Mn2V2Se3S3 (space group Pm) by DFT (PBEsol) => formation enthalpy -0.7 eV per atom
Sr6ZnGa (space group Cmmm) by DFT (PBEsol) => average volume per atom 40 Å³ per atom
ZrCuAl (space group P-62m) by r2SCAN meta-GGA => density of states within about 0.2 eV of the Fermi energy 0.369 states/eV per atom, Voigt–Reuss–Hill shear modulus 77.63 GPa, Young's modulus E in the Hill approximation 194.9 GPa, stiffness matrix element C11 220.5 GPa, stiffness matrix element C12 78.77 GPa, stiffness matrix element C13 100.7 GPa
Mn2IrCo2PdAl2 (space group Imma) by optPBE-vdW => density of states within about 0.4 eV of the Fermi energy 0.443 states/eV per atom, electron spin polarization in an energy window around EF 40.49 %, largest atomic spin magnetic moment 3.245 Bohr magnetons
magnesium yttrium gold silicide Mg3Y3AuSi2 (space group P-62m, No. 189) by PET-MAD-S 1.6 (machine-learned potential) => minimum optical phonon frequency ω_min at the Γ point (imaginary modes negative) 94.96 1/cm
Pt2In intermetallic (space group P63/mmc, No. 194) by DFT (PBEsol) => average volume per atom 17 Å³ per atom
L12 Fe3Pt (space group Pm-3m, No. 221) by BEEF-vdW => average volume per atom 13 Å³ per atom [expt.: volume = 14.49 Å³/atom (diffraction)]
Pt4CuAl3 (space group P2/m), on the lattice of Ag4CuAl3 by DFT (PBEsol) => density of states within about 0.2 eV of the Fermi energy 0.324 states/eV per atom, Voigt–Reuss–Hill shear modulus 44.69 GPa, Young's modulus E in the Hill approximation 119.2 GPa, Voigt-Reuss-Hill Poisson ratio ν_VRH 0.333, vL (polycrystal) 3.794 km/s, polycrystalline transverse sound velocity 1.897 km/s
WPd2Au (space group R-3m) by rev-vdW-DF2 => density of states within about 0.2 eV of the Fermi energy 0.817 states/eV per atom, average electron speed at the Fermi level 4.651 10⁵ m/s
TiMo5 intermetallic (space group P-3m1, No. 164) by PET-OMAD-S (machine-learned potential) => average volume per atom 15 Å³ per atom
MnAl (space group P4/mmm), +1.5% uniaxial strain along [110] by DFT (PBEsol) => net spin moment 1.1 μ_B/atom
dolomite-type MgCdC2O6 by B3PW91 => calculated lowest direct band-gap energy E_dir 6.698 eV